DFT results

When the thallium rhenium chloride Tl2ReCl6 (Fm-3m) is calculated with BLYP (remark: not the ground state), the largest local spin magnetic moment μ_spin is 2.101 μB.

We ran r²SCAN+D3(BJ) on ZrTiS2Se2 (P2/m) and found that its bulk modulus is 38 GPa.

When a neutral vacancy on the Ni sublattice (V_Ni) (site 1 of 5) in ordered Ni2Ge0.75Si0.25 (Imm2) (36-site supercell, all Δμ = 0 relative to the elemental phases) is calculated with HSE06 hybrid DFT (remark: doubtful: it includes the strain energy of another functional's geometry), the ΔE_f is 0.21 eV.

When the vanadium selenide V3Se4 (C2/m) is calculated with DFT (PBEsol) (remark: not the ground state), the volume is 17.1 Å^3/atom. Measurements on it find a volume of 18.24 Å³/atom (diffraction).

We ran DFT (PBEsol) on B3Ca4O10Sm (Cm) and found that its largest local spin magnetic moment μ_spin is 4.902 μB.

When a neutral vacancy on the Nb sublattice (V_Nb) (9-fold site) in intermetallic Nb4Ru5Ir (P-1) (30-site supercell, all Δμ = 0 relative to the elemental phases) is calculated with r2SCAN meta-GGA, the ΔE_f is 3.28 eV.

When the (11-20) facet of intermetallic SrZn2 (P63/mmc) (8.7 Å slab) is calculated with DFT (PBEsol), the surface energy σ is 0.76 J/m^2.

When the (001) facet of zirconium iridium silicide ZrIr2Si (Cmcm) (3.4 Å slab) is calculated with vdW-DF, the work function φ is 3.53 eV.

When the (100) facet of magnesium lanthanum indium silicide Mg2LaInSi (I4mm) (6.6 Å slab) is calculated with DFT (PBEsol), the surface energy σ is 1.11 J/m^2.

We ran HISS on the (110) facet of intermetallic ScHfZn2 (Fm-3m) (6.9 Å slab) and found that its calculated band-gap energy is 0.00 eV.

We ran DFT (PBEsol) on AsBa2PZn (P21/m) and found that its bulk modulus is 31 GPa.

We ran r²SCAN-L on neutral Si on the Rh site (Si_Rh) in lanthanum rhodium silicide La2RhSi3 (P6/mmm) (supercell of 24 atoms) and found that its density of states N(E) averaged over approximately E_F ± 0.4 eV is 0.445 states/eV per atom.